In experiments on K3ScV2O8 (P-3m1), the volume is 15.36 Å³/atom (293 K, diffraction). We ran r²SCAN on glaserite-type K3ScV2O8 and found that its volume is 15.2 Å3/atom.
When Na13Sn3Se2 (space group I4/mmm) is calculated with r²SCAN, the calculated band-gap energy is 0.00 eV.
When Na2AlBS4 (space group C2/c) is calculated with r²SCAN+rVV10, the volume is 18.9 Å3/atom.
When ScNb2C2P (space group P6_3/mmc) is calculated with r²SCAN, the ΔEf is -0.87 eV/atom.
When titanium(IV) oxysulfate (space group Cc) is calculated with r²SCAN+rVV10, the net magnetization is 0.00 μB per atom.
When CsKLa2O4 (space group Pm) is calculated with r²SCAN, the net magnetization is 0.00 μB per atom.
Experimentally, BaCO3 (witherite, Pnma) has a formation enthalpy of -1219 kJ/mol (298 K). When post-aragonite barium carbonate is calculated with r²SCAN, the ΔEf is -2.40 eV/atom.
We ran r²SCAN, intrinsic part, bands filled at 300 K on PbBiAs (space group P3m1) and found that its σSH (r2SCAN) is 768 ħ/e S/cm and its σSH (r2SCAN, spin ∥ spin current) is 377 ħ/e S/cm.
When KCu4S3 (space group P4/mmm) (wavelength: 2480, thickness: 10) is calculated with r²SCAN, the reflectance contrast between polarisations at 2480 nm is 15 points.
We ran r²SCAN on germanium monohydride (space group P6_3/mmc) and found that its energy separation between the highest and second-highest valence bands at the VBM k-point is 0.00 eV, its minimum energy separation to the next conduction band for states near the CBM is 0.04 eV, its minimum splitting between the top two valence bands near the VBM is 0.00 eV and its average intralayer effective mass of electrons at the r²SCAN level is 0.06 m_e.
We ran PBEsol, averaged at 300 K on SrBi2O4 (space group C2/m) and found that its mean hole effective mass mh* is 2.46 m_e.
We ran r²SCAN+rVV10 on NaInBi2 (space group P4/mmm) and found that its ρ is 8.16 g/cm^3, its cohesive energy Ec is 2.39 eV/atom and its DOS at EF is 0.41 per eV per atom.
We ran HSE06, on the structure from r²SCAN on cryolite-type Na3LuF6 (space group P2_1/c) and found that its optical dielectric constant ε∞ calculated with HSE06 is 1.90.
We ran PET-OMAD, quasi-harmonic to first order (on a structure that the potential relaxed and DFT didn't) on ZnSiAs2 (space group P-4m2) and found that its mean linear thermal expansivity at 300 K calculated with a machine-learned force field (MLFF) is 4.5 10⁻⁶/K, its mean linear thermal expansion coefficient from 300 to 1000 K predicted by a machine-learning potential is 5.2 10⁻⁶/K, its Grüneisen parameter γ at 300 K (MLIP) is 0.55, its linear thermal expansion coefficient along the a axis at 300 K from a machine-learning potential is 6.7 10⁻⁶/K, its linear thermal expansivity parallel to b at T = 300 K (machine-learned force field) is 6.7 10⁻⁶/K and its axial thermal expansivity (1/c)(dc/dT) at 300 K from an ML potential is 0.1 10⁻⁶/K.
When Li2HgCl4 (space group I-42m) is calculated with PBEsol, the volume is 24.5 Å3/atom.
When Ca2SiSe4 (space group Pnma) is calculated with r²SCAN+rVV10 with independent particles and HSE06's gap, the ion-clamped dielectric constant within the independent-particle approximation (IPA) is 4.86, the Abbe number (νd) is 17.3, the spread of the absorption onset energy E_onset between polarisations is 0.11 eV and the linear absorption coefficient at a wavelength of 589 nm is 0.00 per μm.